[DFT (r2SCAN)] K2TiMoO6 (P4/mmm): heat of formation = -2.52 eV/atom
[DFT-PBE] Mg2SnGeO6 (R3, #146): length of lattice vector a = 5.180 Å, length of lattice vector c = 14.02 Å, theoretical density = 5.137 g/cc, average distance from each atom to its closest neighbor = 1.978 Å
[PET-OMAD-S (machine-learned potential)] SnGeO4 (I-4m2, #119), +2.4% uniaxial deformation along [001], cell otherwise fixed: minimum optical phonon frequency ω_min at the Γ point (imaginary modes negative) = 139.8 cm⁻¹
[SevenNet-l3i5 (machine-learned potential)] MgHgSnGeO6 (R3, #146): bulk modulus B0 = 127 GPa
[DFT-PBEsol] Heusler MnCo2Si (Fm-3m), on the lattice of MnCo2Ge: mean density of states in a window of roughly ±0.2 eV centred on EF = 0.322 states/eV per atom, avg. Fermi velocity vF = 4.898 10⁵ m/s, degree of spin polarisation around EF = 99.41 %, largest on-site spin moment = 2.899 Bohr magnetons [experiment: unstrained MnCo2Si (L21, Fm-3m): ordered moment 3.6 μB (for Mn)]
[DFT-PBE] WTa2 (P-3m1, #164): mean density of states in a window of roughly ±0.2 eV centred on EF = 0.998 states/eV per atom, avg. Fermi velocity vF = 4.658 10⁵ m/s
[PBE+D3] Zn2SnGeN4 (Pc, #7), -0.5% biaxial strain parallel to (010): orientationally averaged effective hole mass (harmonic average) = 0.315 m0
[PET-OMat-S (machine-learned potential)] defect chalcopyrite mercury thiogallate: volume = 23.7 Å^3/atom [experiment: volume 22.21 Å³/atom (diffraction)]